First-principles data

According to DFT-LDA, RbNa5S6 in Amm2 (-1.5% biaxial strain in the (010) plane) has a lattice constant a of 5.139 Å, a lattice constant b of 13.48 Å, a lattice constant c of 7.697 Å, a density of 2.446 g/cm³, a mean distance to the nearest neighbour of 2.480 Å and a shortest distance from S to its first shell of neighbours of 2.115 Å.

At the r2SCAN meta-GGA level, GeSi3O8 in P3 shows a lattice constant a of 5.064 Å, a lattice constant c of 8.727 Å, a density of 2.441 g/cm³ and a mean distance to the nearest neighbour of 1.618 Å.

According to MACE-MPA-0 (machine-learned potential), KNbO$_{2}$S in P4mm has a bulk modulus of 64 GPa.

At the DFT (PBEsol) level, HfVCN in R3m shows a volume of 10.2 Å³ per atom.

At the DFT-LDA level, Ba$_{2}$BiTaO$_{6}$ in Fm$\bar{3}$m shows a mean electron mass of 0.74 electron masses.

At the DFT (PBEsol) level, ordered Ga$_{0.875}$Al$_{0.125}$P$_{0.375}$As$_{0.625}$ in Pm (+2% equibiaxial strain in (001), other strain components zero) shows a hole mass (harmonic mean over directions) of 0.123 m_e, an energy relative to the unstrained cell of 9.323 meV/atom and a mean in-plane stress, positive in tension of 3.441 GPa.

At the r2SCAN meta-GGA level, CaZnPI in R3m (remark: doubtful: it includes the strain energy of another functional's geometry) shows an energy of formation of -1.12 eV per atom.

At the PBE+D3(BJ) level, ZrVS$_{4}$ in P$\bar{3}$m1 ((0001)-plane biaxial strain: -0.5%) shows a largest spin moment on one atom of 0.994 μB, an energy relative to the unstrained cell of 0.468 meV/atom and a mean in-plane stress, positive in tension of -0.806 GPa.

According to DFT (PBEsol), RuCoSi2 in P4/mmm (at 3 GPa) has a change in volume of -1.149 %.

According to DFT (PBEsol), 2H delafossite copper(I) gallium oxide ((0001)-plane biaxial strain: +2%) (remark: doubtful) has a hole mass (harmonic mean over directions) of 3.220 m_e.

According to GLLB-SC, Li9P2N in R-3m (+1.5% biaxial strain in the (10-10) plane) has a hole mass (harmonic mean over directions) of 1.079 m_e.

According to DFT (PBEsol), lithium chromite (LiCrO$_{2}$) in C2/m has a largest spin moment on one atom of 2.606 μB. As measured, LiCrO2 (R-3m) has an ordered moment of 2.68 μB (for Cr, neutron diffraction).